Sc2AsTe in R-3m by MACE-MPA-0 (machine-learned potential) → cell volume per atom 23 Å³ per atom
MgO (magnesium oxide), uniaxial strain ε = +1% along [001] by LAK → cell volume per atom 9 Å³ per atom; vs observed: unstrained MgO (Fm-3m): volume = 9.33 Å³/atom (diffraction)
Ca3Cd2Cu2As4 in P-3m1, -2.25% biaxial strain in the (11-20) plane by GAM → cell volume per atom 23 Å³ per atom
Pt-Ni compound PtNi$_5$ in P-6m2 by HSE06 (remark: doubtful: the cell isn't fully relaxed) → cell volume per atom 12 Å³ per atom